Simulation summary

compound, symmetry, system, functional, remark, result, experiment
C6H4BClF3NO2, C2/c, -, r2SCAN+D3(BJ), -, "lattice parameter a 23.35 angstrom; b-axis length 7.736 angstrom; lattice parameter c 9.311 angstrom; density 1.786 g/cm3; average nearest-neighbor distance ⟨dNN⟩ 1.232 angstrom; ∠(a, c) of the conventional cell 94.63 degrees", -
C6H5ClN2, P-1, -, r2SCAN+D3(BJ), -, lattice parameter a 6.359 angstrom; b-axis length 7.324 angstrom; lattice parameter c 8.116 angstrom; density 1.475 g/cm3; average nearest-neighbor distance ⟨dNN⟩ 1.171 angstrom, "a = 6.617, b = 7.655, c = 8.35 Å (single crystal, 123 K, single-crystal X-ray diffraction, on the paper's own axes)"
C10H14O4Pt, P-1, 4 GPa, r2SCAN+D3(BJ), -, lattice parameter a 5.282 angstrom; b-axis length 6.658 angstrom; lattice parameter c 7.573 angstrom; density 2.926 g/cm3; average nearest-neighbor distance ⟨dNN⟩ 1.169 angstrom; shortest bond length from Pt to its first coordination sphere 1.976 angstrom, "C10H14O4Pt (P-1): a = 5.724, b = 7.075, c = 7.942 Å (single crystal, 200 K, single-crystal X-ray diffraction, on the paper's own axes)"
Pb2Mg2SSe3, P4mm, 1.5 GPa, DFT-HSE06, -, lattice parameter a 4.109 angstrom; lattice parameter c 11.38 angstrom; density 6.323 g/cm3; average nearest-neighbor distance ⟨dNN⟩ 2.666 angstrom; shortest bond length from S to its first coordination sphere 2.520 angstrom; longest S–neighbour distance in the first coordination sphere 2.520 angstrom, -
CdSr2O3, Immm, -, DFT-HSE06, -, lattice parameter a 3.529 angstrom; b-axis length 5.053 angstrom; lattice parameter c 10.51 angstrom; density 5.946 g/cm3; average nearest-neighbor distance ⟨dNN⟩ 2.440 angstrom, -
Sn2GeSeTe2, P3m1, -, DFT-r2SCAN, -, lattice parameter a 4.298 angstrom; lattice parameter c 22.25 angstrom; density 6.011 g/cm3; average nearest-neighbor distance ⟨dNN⟩ 2.908 angstrom; shortest bond length from Ge to its first coordination sphere 2.865 angstrom; longest Ge–neighbour distance in the first coordination sphere 3.235 angstrom, -
InGa2P2Sb, Imm2, (010) in-plane biaxial strain of +1.5%, DFT-r2SCAN, -, lattice parameter a 4.140 angstrom; b-axis length 12.31 angstrom; lattice parameter c 5.905 angstrom; density 4.832 g/cm3; average nearest-neighbor distance ⟨dNN⟩ 2.455 angstrom; shortest bond length from Sb to its first coordination sphere 2.646 angstrom, -
MnFe4Al3, P4/mmm, -, DFT-PBEsol, -, lattice parameter a 2.804 angstrom; lattice parameter c 11.38 angstrom; density 6.666 g/cm3; average nearest-neighbor distance ⟨dNN⟩ 2.420 angstrom; shortest bond length from Fe to its first coordination sphere 2.387 angstrom; longest Fe–neighbour distance in the first coordination sphere 2.930 angstrom, -
Zr5TaSi4, P4/m, (001) in-plane biaxial strain of -1.2%, DFT-r2SCAN, -, lattice parameter a 6.892 angstrom; lattice parameter c 3.772 angstrom; density 6.946 g/cm3; average nearest-neighbor distance ⟨dNN⟩ 2.599 angstrom; shortest bond length from Si to its first coordination sphere 2.411 angstrom; longest Si–neighbour distance in the first coordination sphere 2.848 angstrom, -
La3Cu2Sn4, C2/m, (100) in-plane biaxial strain of -1%, DFT-r2SCAN, -, lattice parameter a 12.03 angstrom; b-axis length 4.531 angstrom; lattice parameter c 8.915 angstrom; density 7.111 g/cm3; average nearest-neighbor distance ⟨dNN⟩ 2.764 angstrom; shortest bond length from La to its first coordination sphere 3.228 angstrom, -
MgCd3Zn2Se6, Cm, -, DFT-r2SCAN, -, "lattice parameter a 15.61 angstrom; b-axis length 4.195 angstrom; lattice parameter c 10.03 angstrom; density 5.077 g/cm3; average nearest-neighbor distance ⟨dNN⟩ 2.525 angstrom; ∠(a, c) of the conventional cell 105.8 degrees", -
Ag, Fm-3m, (111) in-plane biaxial strain of +1.5%, DFT-r2SCAN, "doubtful: the k-mesh, or the interpolation on it, may be too coarse", lattice parameter a 4.128 angstrom; density 10.19 g/cm3; average nearest-neighbor distance ⟨dNN⟩ 2.892 angstrom; shortest bond length from Ag to its first coordination sphere 2.892 angstrom; strain perpendicular to the (111) plane -1.285 %, "unstrained Ag (Fm-3m): density 10.5 g/cm³ (pure); unstrained Ag (cubic, Fm-3m): a = 4.08 Å (300 K)"
Cu6V2S4TeSe3, Cm, -, DFT-r2SCAN, -, "lattice parameter a 13.31 angstrom; b-axis length 7.974 angstrom; lattice parameter c 7.651 angstrom; density 4.819 g/cm3; average nearest-neighbor distance ⟨dNN⟩ 2.279 angstrom; ∠(a, c) of the conventional cell 124.1 degrees", -
Sb2S3, R-3c, -, DFT-HSE06, -, lattice parameter a 7.648 angstrom; lattice parameter c 17.39 angstrom; density 3.842 g/cm3; average nearest-neighbor distance ⟨dNN⟩ 2.522 angstrom; shortest bond length from Sb to its first coordination sphere 2.522 angstrom; longest Sb–neighbour distance in the first coordination sphere 3.173 angstrom, "Sb2S3 (stibnite, Pnma): density 4.56 g/cm³"
Ca6HfS8, Fm-3m, uniaxial [111] strain of +1.5%, DFT-HSE06, -, lattice parameter a 11.34 angstrom; density 3.077 g/cm3; average nearest-neighbor distance ⟨dNN⟩ 2.712 angstrom; shortest bond length from S to its first coordination sphere 2.572 angstrom; longest S–neighbour distance in the first coordination sphere 2.855 angstrom; mean strain normal to the load axis -0.374 %, -
Co3AsO8, R-3m, at 20 GPa, DFT-r2SCAN, -, lattice parameter a 5.290 angstrom; lattice parameter c 13.37 angstrom; density 5.838 g/cm3; average nearest-neighbor distance ⟨dNN⟩ 1.822 angstrom, -